hybrid DFT (HSE06) gives Ge2Ta in I4/mmm a volume of 16.0 A^3/atom. As measured, Ge2Ta (P6222) has a volume of 15.79 Å³/atom (diffraction).

HISS gives AlGaIn2N3Sb in Pm a volume of 16.5 A^3/atom.

DFT-PBEsol predicts that In2S3 in Imm2 (+2% uniaxial strain parallel to [100]) has a volume of 25.8 A^3/atom. Experimentally, unstrained In2S3 (R-3c) has a volume of 21.83 Å³/atom (diffraction).

DFT (r2SCAN) gives AgCu7P4 in P-43m a volume of 14.1 A^3/atom.

DFT-PBEsol gives Mo6B3C in Amm2 (-1.5% biaxial strain in the (001) plane) a volume of 11.0 A^3/atom.

hybrid DFT (HSE06) predicts that Sr2ZrPbO6 in Pm has a volume of 19.0 A^3/atom.

PET-MAD-S 1.6 (machine-learned potential) gives Au6GaSiSr4 in Fmm2 a volume of 25.3 A^3/atom.

HSE06+D3 predicts that AlClSe in P3m1 has a volume of 26.7 A^3/atom.